Computed values

Crystal & Space group & Case & Method & Remark & Result & measured \\
\hline
stannite Ag2ZnSiS4 & - & - & DFT (LDA) & - & hole effective mass mh* harmonically averaged over directions 1.003 m₀ & - \\
ZrRhPtPd & Pmmm & - & mBEEF & - & near-Fermi-level density of states (DOS, window half-width ≈ 0.2 eV) 0.708 states/eV per atom; mean Fermi velocity ⟨vF⟩ 3.502 10⁵ m/s & - \\
NaMg2InSe2S2 & Fmm2 & - & PET-OMAD-S (machine-learned potential) & - & GH 11.47 GPa; Hill-averaged Young's modulus 31.51 GPa; highest phonon frequency at q = 0 for the cell used in the calculation 326.7 cm-1; mixing energy relative to NaMg2InSe4 and NaMg2InS4 in the I-42m structure 3.704 meV atom⁻¹; νH 0.374; speed of sound (longitudinal, polycrystalline) 4.191 km s⁻¹ & - \\
hexagonal TaWIr6 & No. 187 & - & DFT (LDA) & - & V/N 14.4 Å³/atom & - \\
tetragonal FrRb2TaO4 & No. 121 & - & hybrid DFT (HSE06) & - & lowest optical phonon frequency at Γ (imaginary shown as negative) -33.57 cm-1 & - \\
tetragonal V2MoAu & No. 123 & - & PET-MAD-S 1.6 (machine-learned potential) & - & second-order elastic constant C44 102.7 GPa; νH 0.316; speed of sound (longitudinal, polycrystalline) 4.997 km s⁻¹; polycrystalline transverse sound velocity 2.593 km s⁻¹; θD from the mean sound velocity 351.6 K & - \\
rhombohedral In4GaPSb4 & No. 160 & - & DFT-PBEsol & - & θD from the mean sound velocity 214.7 K & - \\
cubic nickel orthosilicate & No. 227 & +3% biaxial strain in the (111) plane, other dimensions held & hybrid DFT (HSE06) & without LO-TO splitting & highest optical phonon frequency at Γ 794 cm-1 & unstrained Ni2SiO4 (Fd-3m): highest zone-centre phonon 848 cm⁻¹ (Raman) \\
tetragonal TiTaCd2 & No. 123 & - & DFT (r2SCAN) & - & magnetization M 0.28 μB/atom & - \\
orthorhombic Cs2CaICl3 & No. 71 & - & DFT-PBEsol & - & electron effective mass 0.42 m₀ & - \\
hexagonal Sc3Pb & No. 194 & - & DFT-PBEsol & - & lowest optical phonon frequency at Γ (imaginary shown as negative) 74.50 cm-1 & - \\
TaGeSb & P4/nmm & - & r²SCAN+rVV10 & - & near-Fermi-level density of states (DOS, window half-width ≈ 0.2 eV) 0.270 states/eV per atom & - \\
cubic ordered Al0.75In0.25Se & No. 221 & +0.8% uniaxial strain along [110] & PET-MAD-S 1.6 (machine-learned potential) & - & energy difference ΔE with respect to the unstrained lattice 0.212 meV atom⁻¹; tension-positive uniaxial stress 0.464 GPa & - \\
monoclinic Ba3Sr2CaF6 & No. 12 & - & hybrid DFT (HSE06) & - & calculated Eg 0.00 eV & - \\
orthorhombic ScSbO4 & No. 65 & on the lattice of ScBiO4 & DSH & - & calculated Eg 3.74 eV & - \\
triclinic Zn6S2TeSe3 & No. 1 & +1.5% uniaxial strain along [001], other dimensions held & Stillinger-Weber (force field) & - & energy difference ΔE with respect to the unstrained lattice 2.039 meV atom⁻¹; tension-positive uniaxial stress 1.886 GPa & - \\